Simulation summary

Zr4BN2 [#63] / HSE06 hybrid DFT / calculated bandgap energy 0.00 eV
Nb2O2F3 [#15] / r2SCAN+rVV10 / mean atomic volume 12.7 A^3/atom [experimental value: volume = 12.79 Å³/atom (296 K, diffraction)]